Simulation summary

tetragonal Al₃MgSr (I4̄m2) was studied in HSE06, where its bulk elastic modulus equals 51 GPa. Within SCAN, trigonal CoPt (P3̄m1) is found to have a magnetic moment per atom of 1.1 Bohr magnetons per atom. When CoPt (P4/mmm) is measured, the saturation moment per atom is 1.2 μB (magnetization). Ag4Al3 (I4mm) (+1.2% biaxial strain in the (001) plane) was studied in r2SCAN, where its V/N equals 17 Å^3/atom. Within PBEsol, TaRhCu2Ni2 (Imm2) is found to have a bulk elastic modulus of 240 GPa.